Calculated properties

MgZn3Si2S8 in R-3m
functional: PET-OMat-S (machine-learned potential)
B0: 79 GPa

Nb3Pd in Cmmm
functional: HSE06 hybrid DFT
remark: doubtful
mean density of states in a window of roughly ±0.2 eV centred on EF: 0.661 states/eV per atom

monoclinic ZnN6 in C2, uniaxial strain ∥ [100]: +3%, transverse dimensions constant
functional: HSE06 hybrid DFT
computed band gap: 5.00 eV

orthorhombic PdPtMg2 in Cmmm
functional: PET-MAD-S 1.6 (machine-learned potential)
B0: 102 GPa

tetragonal SnLa2Se in P4/mmm
functional: r2SCAN meta-GGA
density ρ: 6.093 g/cm3
mean distance to the closest neighbouring atom: 3.183 Å
lattice parameter a: 4.512 Å
unit cell dimension c: 6.367 Å
Sn-site bond length averaged over the 6 nearest neighbours: 3.188 Å

hexagonal Zr2N2Se in P63/mmc, under biaxial strain of +1% in the (0001) plane
functional: HSE06 hybrid DFT
computed Eg (direct): 2.406 eV
E(ε) − E(0): 3.107 meV/atom
mean biaxial stress (tension positive): 3.233 GPa

orthorhombic Ir2SrB2 in Fddd
functional: DFT-LDA
mean density of states in a window of roughly ±0.2 eV centred on EF: 0.173 states/eV per atom

tetragonal InAuTe2 in I-42m
functional: DFT (PBEsol)
heat of formation: -0.17 eV/atom

trigonal K2CsF3 in P-3m1
functional: WC
computed Eg (direct): 5.813 eV

monoclinic Pt3Ir6ZrHf2 in C2/m, under biaxial strain of -0.75% in the (001) plane
functional: r2SCAN meta-GGA
lattice parameter a: 9.573 Å
b lattice parameter: 5.597 Å
unit cell dimension c: 6.891 Å
density ρ: 19.67 g/cm3
mean distance to the closest neighbouring atom: 2.770 Å
shortest Zr–neighbor distance in the first coordination shell: 2.772 Å

rhombohedral MgCsH3 in R-3m
functional: r2SCAN meta-GGA
lattice parameter a: 6.232 Å
unit cell dimension c: 22.25 Å
density ρ: 3.199 g/cm3
mean distance to the closest neighbouring atom: 2.229 Å
Cs–neighbour distance averaged over the 12 closest atoms: 3.168 Å
lab value: a = 6.252, c = 22.382 Å (X-ray and neutron powder diffraction at ambient conditions)

monoclinic PtCoSe4 in P2/m, +3% axial strain in the [010] direction
functional: sX-LDA
mean density of states in a window of roughly ±0.2 eV centred on EF: 0.255 states/eV per atom

orthorhombic ZnCuPt2 in Pmmm
functional: HSE06 hybrid DFT
average volume per atom: 13.9 Å3/atom

Li2ZnBr2Cl2 in Cmm2
functional: vdW-DF-cx
average volume per atom: 25.3 Å3/atom

TiMoS3Se in P3m1, +1.5% uniaxial strain along [11-20]
functional: r2SCAN+D3(BJ)
remark: without LO-TO splitting
highest-frequency Γ mode without LO–TO splitting: 424 cm-1

monoclinic InCu2 in C2/c
functional: DFT (PBEsol)
average volume per atom: 14.5 Å3/atom

Ta3AlC2 in P63/mmc
functional: r2SCAN meta-GGA
lowest zone-centre optic mode frequency (negative when imaginary): 50.19 cm-1

rhombohedral Al3In2As5 in R-3m
functional: MACE-MPA-0 (machine-learned potential)
average volume per atom: 20.4 Å3/atom

cubic CuPd2Zn in Fm-3m
functional: DFT (PBEsol)
computed band gap: 0.00 eV

hexagonal Zn2CuGe in P63/mmc, constrained to the IrZn2Ge lattice
functional: r2SCAN+rVV10
computed band gap: 0.00 eV

cubic Si4C3Ge in P-43m, under biaxial strain of -1.5% in the (001) plane
functional: MS-PBEl
average volume per atom: 12.5 Å3/atom

cubic MnSnBa2O6 in Fm-3m
functional: DFT (PBEsol)
remark: not the ground state
total magnetic moment per atom: 0.30 Bohr magnetons per atom

orthorhombic Al2BiLaO6 in Imm2
functional: r2SCAN meta-GGA
remark: without LO-TO splitting
highest-frequency Γ mode without LO–TO splitting: 763 cm-1

tetragonal AlCuRu2 in P4/mmm
functional: LAK
average volume per atom: 13.3 Å3/atom

trigonal Mo2TiSi2C5 in P3m1
functional: r2SCAN meta-GGA
remark: without LO-TO splitting
highest-frequency Γ mode without LO–TO splitting: 796 cm-1

tetragonal MoW2Ta2 in I4mm, +2% axial strain in the [100] direction
functional: HSE06 hybrid DFT
mean density of states in a window of roughly ±0.2 eV centred on EF: 0.456 states/eV per atom
E(ε) − E(0): 7.139 meV/atom
applied uniaxial stress (σ > 0 for tension): 6.312 GPa

orthorhombic Cd4SSe2Te in Amm2
functional: PET-OMat-S+D3(BJ) (machine-learned potential)
average volume per atom: 29.2 Å3/atom

monoclinic Nb6C2ON3 in Cm, under biaxial strain of +2.4% in the (001) plane
functional: HSE06 hybrid DFT
computed band gap: 0.00 eV

trigonal Na6OTe2 in P-3m1
functional: r2SCAN+D3(BJ)-ATM
remark: doubtful
directional harmonic mean hole mass ⟨1/mh*⟩⁻¹: 1.048 m_e

cubic Hg4SeS3 in P-43m
functional: Stillinger-Weber (force field)
alloy formation enthalpy from the F-43m parent compounds HgSe and HgS: 2.907 meV/atom

trigonal PbFe2Ca3O9 in P-3m1, constrained to the Ba3Fe2PbO9 lattice
functional: HSE12s
mean density of states in a window of roughly ±0.4 eV centred on EF: 0.073 states/eV per atom
spin polarization around the Fermi energy: 96.18 %
maximum spin magnetic moment on a single atom: 3.942 μB

tetragonal zinc indium selenide (ZnIn2Se4) in P-42m
functional: r2SCAN meta-GGA
lattice parameter a: 5.800 Å
unit cell dimension c: 5.703 Å
density ρ: 5.287 g/cm3
mean distance to the closest neighbouring atom: 2.513 Å
lab value: ZnIn2Se4 (defect chalcopyrite, I-4): density 5.36 g/cm³ (298 K)